DFT results

Calculations on a Zr_Ti center in TiWCN (P3m1) (11.1% Zr doping) with PBE yield a lattice constant a of 2.928 Å, a lattice constant c of 5.643 Å, a mean distance from the doped site to its 6 nearest neighbours of 2.272 Å and a change in volume per atom of 1.366 %.
Calculations on AlInO3 (R3c) with PBEsol yield a lattice constant a of 5.150 Å, a lattice constant c of 13.34 Å, a density of 6.172 g/cm³, a mean distance to the nearest neighbour of 1.935 Å and a mean distance from In to its 6 nearest neighbours of 2.195 Å.
With PBEsol, we obtain for Ga substituting for Al (site 1 of 2) in ScAlN2 (P-3m1) (1 in 12) a lattice constant a of 3.026 Å, a lattice constant c of 14.81 Å, a mean distance from the doped site to its 6 nearest neighbours of 2.125 Å and a change in volume per atom of 0.480 %.
Calculations on LaIn3 (Pm-3m) with PBEsol yield a lattice constant a of 4.700 Å, a density of 7.732 g/cm³, a mean distance to the nearest neighbour of 3.323 Å and a shortest distance between two atoms of 3.323 Å. Experimentally, it has a = 4.732 Å.
With PBE, we obtain for beta-trisilicon tetranitride a lattice constant a of 7.664 Å and a lattice constant c of 2.926 Å. Experiment gives it a = 7.607, c = 2.911 Å (β).
With PBE, we obtain for a Co_Ru center in Bi2RuFeO6 (R3) (1 out of 4) (remark: not the ground state) a lattice constant a of 5.652 Å, a lattice constant c of 14.01 Å, a mean distance from the doped site to its 6 nearest neighbours of 2.131 Å and a change in volume per atom of 0.689 %.
Calculations on a Si_P center in Cd2PI (R3m) (1 out of 7) with PBE+D3(BJ) yield a lattice constant a of 4.364 Å, a lattice constant c of 22.76 Å, a mean distance from the doped site to its 4 nearest neighbours of 2.538 Å and a change in volume per atom of 0.513 %.
With PBE+D3(BJ), we obtain for Mo4S3Se4Te (Pm) a lattice constant a of 5.627 Å, a lattice constant b of 3.255 Å and a lattice constant c of 12.62 Å.
With r²SCAN, we obtain for Ge substituting for In in HgInGaTe4 (I-4) (1 in 5) a lattice constant a of 6.342 Å, a lattice constant c of 12.06 Å, a mean distance from the doped site to its 4 nearest neighbours of 2.730 Å and a change in volume per atom of -0.600 %.
With PBE, we obtain for lautite (CuAsS) (Pnma) a lattice constant a of 11.45 Å, a lattice constant b of 3.837 Å, a lattice constant c of 5.480 Å, a density of 4.705 g/cm³, a mean distance to the nearest neighbour of 2.302 Å and a shortest distance between two atoms of 2.301 Å. As measured, it has a = 11.347, b = 3.753, c = 5.453 Å (298 K, diffraction, on the paper's own axes). As measured, CuAsS (lautite, Pna21) has a density of 4.9 g/cm³ (measured).
With PBE, we obtain for NiZnInSb (P3m1) a lattice constant a of 4.233 Å, a lattice constant c of 5.073 Å, a density of 7.609 g/cm³, a mean distance to the nearest neighbour of 2.596 Å and a shortest distance between two atoms of 2.533 Å.
Calculations on Fe substituting for In in InAs (P3m1) (1 in 18) with PBEsol yield a lattice constant a of 4.273 Å, a lattice constant c of 7.024 Å, a mean distance from the doped site to its 4 nearest neighbours of 2.401 Å and a change in volume per atom of -1.643 %.
Calculations on Zr substituting for Nb in Li2TaNbO6 (R-3) (1 in 4) with PBE yield a lattice constant a of 5.227 Å, a lattice constant c of 13.96 Å, a mean distance from the doped site to its 6 nearest neighbours of 2.090 Å and a change in volume per atom of 1.412 %.
With PBEsol, we obtain for Ba substituting for Na in NaNbSe2 (P63/mmc) (under +1.2% of biaxial strain in the (0001) plane, 25% Ba) a lattice constant a of 3.559 Å, a lattice constant c of 15.27 Å, a mean distance from the doped site to its 6 nearest neighbours of 3.278 Å and a change in volume per atom of 3.415 %.
With PBEsol, we obtain for a Te_Sb center in InAlSb2 (P-4m2) (1 out of 16) a lattice constant a of 4.484 Å, a lattice constant c of 6.399 Å, a mean distance from the doped site to its 4 nearest neighbours of 2.848 Å and a change in volume per atom of 1.208 %.
With r²SCAN, we obtain for a Si_Ga center (site 1 of 2) in In3Ga2AlP6 (P3m1) (1 out of 6) a lattice constant a of 4.017 Å, a lattice constant c of 19.67 Å, a mean distance from the doped site to its 4 nearest neighbours of 2.315 Å and a change in volume per atom of -0.235 %.
Calculations on Fe2CoPd (P4/mmm) with PBE yield a lattice constant a of 2.739 Å, a lattice constant c of 6.758 Å, a density of 9.075 g/cm³, a mean distance to the nearest neighbour of 2.515 Å and a shortest distance between two atoms of 2.456 Å.
Calculations on KLaAl8 (C2/m) with PBE yield a lattice constant a of 12.17 Å, a lattice constant b of 4.428 Å and a lattice constant c of 8.860 Å.
Calculations on a Se_N center (site 3 of 6) in GaAlN2 (P3m1) (1 out of 24) with PBEsol yield a lattice constant a of 3.183 Å, a lattice constant c of 15.50 Å, a mean distance from the doped site to its 4 nearest neighbours of 2.311 Å and a change in volume per atom of 3.758 %.
With PBEsol, we obtain for I substituting for Te (6-fold site) in a sheet of SnBi2Te4 (25% I) a lattice constant a of 4.503 Å, a height between the outermost atoms of 11.09 Å, a mean distance from the doped site to its 6 nearest neighbours of 3.400 Å and a change in area per atom of 6.479 %.
With PBE, we obtain for TiNbRu2 (P4/mmm) a lattice constant a of 3.090 Å, a lattice constant c of 6.381 Å, a density of 9.345 g/cm³, a mean distance to the nearest neighbour of 2.681 Å and a shortest distance between two atoms of 2.656 Å.
With PBE, we obtain for Ga3N2As (I-4m2) a lattice constant a of 3.510 Å, a lattice constant c of 14.76 Å, a density of 5.700 g/cm³, a mean distance to the nearest neighbour of 2.095 Å and a shortest distance between two atoms of 2.030 Å.
Calculations on MoSiC2 (P63mc) with LDA yield a lattice constant a of 3.070 Å, a lattice constant c of 11.05 Å, a density of 5.452 g/cm³, a mean distance to the nearest neighbour of 1.912 Å and a shortest distance between two atoms of 1.860 Å.
Calculations on N substituting for O in RbTlO (P4/nmm) (1 in 8) with PBEsol yield a lattice constant a of 5.117 Å, a lattice constant c of 6.957 Å, a mean distance from the doped site to its nearest neighbour of 2.031 Å and a change in volume per atom of -1.767 %.
With PBEsol, we obtain for beta-zinc pyrovanadate (C2/m) a lattice constant a of 6.425 Å, a lattice constant b of 8.508 Å, a lattice constant c of 4.988 Å, a density of 4.326 g/cm³, a mean distance to the nearest neighbour of 1.770 Å and a β of the conventional cell of 104.0 °.
With PBEsol, we obtain for YCo2Ge2 (I4/mmm) a lattice constant a of 3.899 Å, a lattice constant c of 10.02 Å, a density of 7.676 g/cm³, a mean distance to the nearest neighbour of 2.450 Å and a shortest distance between two atoms of 2.303 Å. In the lab, YCo2Ge2 (I4/mmm) shows a = 3.97, c = 10.06 Å (ThCr2Si2-type tetragonal, 300 K, powder x-ray diffraction).
With PBEsol, we obtain for a Ga_Si center in MnP-type nickel monosilicide (biaxial ε∥ = -0.5% on (001), 12.5% Ga) a lattice constant a of 5.113 Å, a lattice constant b of 3.299 Å, a lattice constant c of 5.635 Å, a mean distance from the doped site to its 8 nearest neighbours of 2.468 Å and a change in volume per atom of 1.072 %.
Calculations on a Ta_W center in ZrWMo2Si4 (Pmm2) (1 out of 4) with r²SCAN yield a lattice constant a of 3.170 Å, a lattice constant b of 7.594 Å, a lattice constant c of 5.210 Å, a mean distance from the doped site to its 6 nearest neighbours of 2.604 Å and a change in volume per atom of 0.027 %.
Calculations on a Fe_Rh center (8-fold site) in Ru2Rh3CoAl6 (Pmmm) (16.7% Fe doping) with PBE yield a lattice constant a of 3.006 Å, a lattice constant b of 4.184 Å, a lattice constant c of 12.54 Å, a mean distance from the doped site to its 8 nearest neighbours of 2.577 Å and a change in volume per atom of -0.604 %.
Calculations on LaPtIn (P-62m) with r²SCAN yield a lattice constant a of 7.727 Å, a lattice constant c of 4.177 Å, a density of 10.35 g/cm³, a mean distance to the nearest neighbour of 2.957 Å and a mean distance from In to its 12 nearest neighbours of 3.234 Å. As measured, it has a = 7.699, c = 4.133 Å (hexagonal ZrNiAl-type, 300 K, powder XRD).
Calculations on a Ba_Y center in YScIn2N4 (R3m) (1 out of 4) with PBEsol yield a lattice constant a of 3.337 Å, a lattice constant c of 32.32 Å, a mean distance from the doped site to its 6 nearest neighbours of 2.550 Å and a change in volume per atom of 2.744 %.
With PBEsol, we obtain for TiWCP (R3m) a lattice constant a of 3.133 Å, a lattice constant c of 17.57 Å, a density of 9.160 g/cm³, a mean distance to the nearest neighbour of 2.214 Å and a shortest distance between two atoms of 2.096 Å.